Calculated properties

PbMgS2 (lead magnesium sulfide) (space group P3m1, No. 156) / LDA / ΔHf: -0.91 eV atom⁻¹
Si4C3Ge (space group P-4m2, No. 115) / r²SCAN (remark: doubtful: it includes the strain energy of another functional's geometry) / ΔHf: 0.04 eV atom⁻¹
PtZnSi (platinum zinc silicide) (space group F-43m, No. 216) / r²SCAN / ΔHf: -0.46 eV atom⁻¹
Sc5GaN6 (space group C2/m) / PBEsol (remark: doubtful: it includes the strain energy of another functional's geometry) / ΔHf: -1.73 eV atom⁻¹
RuSTe (space group Cm, No. 8) / PBEsol / ΔHf: -0.26 eV atom⁻¹
GaAl3Se6 (gallium aluminum selenide) (space group Cm, No. 8) / SevenNet-0 (machine-learned potential) / ΔHf: -0.72 eV atom⁻¹
wurtzite InSb, relaxed from Cmc2_1 / vdW-DF-C09 / ΔHf: -0.03 eV atom⁻¹; vs expt.: InSb (F-43m): formation enthalpy -30.5 kJ/mol, or -0.158 eV/atom
C15 NbCo2 / PET-OMat-S (machine-learned potential) / ΔHf: -0.15 eV atom⁻¹; vs expt.: formation enthalpy -13.7 kcal/mol (298 K)
PbIn2S2Te2 (space group R3m) / rev-vdW-DF2 / ΔHf: -0.18 eV atom⁻¹
ZrTi2Nb2N5 (zirconium titanium niobium nitride) (space group Imm2, No. 44) / PET-OMat-S (machine-learned potential) / ΔHf: -1.43 eV atom⁻¹
BaSrMn2O6 (barium strontium manganese oxide) (space group Fm-3m, No. 225) / PBEsol (remark: not the ground state) / ΔHf: -2.28 eV atom⁻¹
Ti-W-Al compound Ti3W2Al11 (space group P4mm, No. 99) / PET-MAD-S 1.6 (machine-learned potential) / ΔHf: -0.31 eV atom⁻¹